Task: estimate the MACE-MPA-0 (machine-learned potential) result for wurtzite zinc sulphide [#186] (started as wurtzite).
Answer: Voigt–Reuss–Hill shear modulus 30.84 GPa, Hill-averaged Young's modulus 80.43 GPa and E − E(R3m) 1.81 meV per atom
As measured, it has a shear modulus of 33.3 GPa (single crystal) and a Young's modulus of 87.3 GPa (single crystal).

Q: What does r2SCAN+D3(BJ) give for yttrium pyrosilicate [#11]?
A: The E$_{form}$ is -3.54 eV atom⁻¹.

Task: estimate the GGA-PBE result for YScSi2O7 [C2] (+0.75% biaxial strain in the (001) plane).
Answer: m$_e$* 2.13 m₀

Q: What does GGA-PBEsol give for GeSi5 [P2/m] (at 1 GPa)?
A: The cell volume per atom is 20.2 Å3/atom.

Task: estimate the LDA result for aluminium phosphide [#187] (at 2 GPa).
Answer: cell volume per atom 15.9 Å3/atom

Task: estimate the GGA-PBE result for a sheet of VSe2.
Answer: mean nearest-neighbour distance 2.506 Å, vertical height h between the lowest and highest atoms 3.201 Å, lattice parameter along the a axis 3.340 Å and average distance from the V site to its 6 nearest neighbors 2.506 Å

Q: What does r²SCAN give for Ag10Cu2Sn3Sb [Pm] (+1.6% uniaxial strain along [010])?
A: The lattice parameter along the a axis is 5.983 Å, the b-axis lattice constant is 4.783 Å, the c is 10.21 Å, the ρ$_{calc}$ is 9.569 g/cm3, the mean nearest-neighbour distance is 2.866 Å and the minimum first-shell coordination distance d$_{min}$ of Sn is 2.816 Å.

Q: What does LDA give for ε-indium monoselenide (+1.5% biaxial strain in the (0001) plane)?
A: The strain energy E$_s$ is 2.753 meV per atom and the average of the two in-plane principal stresses (tension taken as positive) is 1.028 GPa.

Q: What does LDA give for trigonal tellurium [#152] (+3% biaxial strain in the (0001) plane) (remark: without LO-TO splitting)?
A: The top zone-centre optical mode is 128 cm-1.
When unstrained Te (trigonal, P3121) is measured, the highest zone-centre phonon is 140 cm⁻¹ (300 K, Raman scattering).

Q: What does GGA-PBE give for Al$_2$PAs [#6] (+0.8% uniaxial strain along [010])?
A: The calculated smallest valence-to-conduction band gap at the same k-point is 1.380 eV.

Q: What does PET-OMat-S (machine-learned potential) give for Al4TeSeS2 [Pm] (remark: without LO-TO splitting)?
A: The top zone-centre optical mode is 444 cm-1.

Task: estimate the GGA-PBE result for Pb$_4$SeTe$_3$ [#166].
Answer: E$_{form}$ -0.45 eV atom⁻¹

Task: estimate the LDA result for Ga$_2$Pb [#164].
Answer: E$_{form}$ 0.11 eV atom⁻¹

Task: estimate the RPBE result for PtAu [#123].
Answer: calculated VBM–CBM gap 0.00 eV
When Au0.5Pt0.5 (alloy) is measured, the band gap is 0 eV (metallic, no gap).

Q: What does GGA-PBE give for HfZrO4 [C2/m] (+1% biaxial strain in the (010) plane)?
A: The calculated VBM–CBM gap is 3.37 eV.

Q: What does GGA-PBEsol give for Cu$_4$TiS$_4$ [#121] (at 20 GPa)?
A: The lattice parameter along the a axis is 5.109 Å, the c is 9.928 Å, the ρ$_{calc}$ is 5.514 g/cm3, the mean nearest-neighbour distance is 2.154 Å, the minimum first-shell coordination distance d$_{min}$ of S is 2.124 Å and the maximum first-shell bond length around sulfur is 2.221 Å.

Task: estimate the GGA-PBE result for SnGe3O8 [Pmmm] (+1.5% biaxial strain in the (001) plane).
Answer: hole eff. mass (directional harmonic avg.) 1.483 m₀, strain energy E$_s$ 7.888 meV per atom and average of the two in-plane principal stresses (tension taken as positive) 7.968 GPa

Task: estimate the PET-OMat-S (machine-learned potential) result for ZrWMo$_2$N$_4$ [#164].
Answer: c$_{44}$ 250.2 GPa, Voigt-Reuss-Hill Poisson ratio ν$_{VRH}$ 0.228, speed of sound (longitudinal, polycrystalline) 7.506 km/s, transverse sound velocity v$_t$ of the polycrystalline aggregate 4.456 km/s and Θ$_D$ (elastic) 668.5 K

Q: What does SCAN give for BAlAsSb [#156]?
A: The m$_e$* is 0.25 m₀.

Q: What does LDA give for WO$_2$F [#123]?
A: The N(E) within ~0.2 eV of E$_F$ is 0.302 states/eV per atom and the mean Fermi velocity ⟨v$_F$⟩ is 6.630 10⁵ m/s.

Task: estimate the PBE+D3(BJ) result for niobium disulphide [#164].
Answer: N(E) within ~0.2 eV of E$_F$ 0.544 states/eV per atom and mean Fermi velocity ⟨v$_F$⟩ 4.822 10⁵ m/s

Task: estimate the GGA-PBE result for SiSn [R3m] (-3% biaxial strain in the (0001) plane).
Answer: hole eff. mass (directional harmonic avg.) 0.103 m₀, strain energy E$_s$ 22.35 meV per atom and average of the two in-plane principal stresses (tension taken as positive) -4.440 GPa

Q: What does GGA-PBE give for Sc7InN8 [C2/m] (+1.5% uniaxial strain along [010])?
A: The m$_e$* is 0.30 m₀.

Q: What does r²SCAN give for Fe3CoPt4Ni4 [Pmm2]?
A: The N(E) within ~0.4 eV of E$_F$ is 0.639 states/eV per atom, the spin polarisation near the Fermi level is -50.59 % and the maximum spin magnetic moment on a single atom is 3.376 μ_B.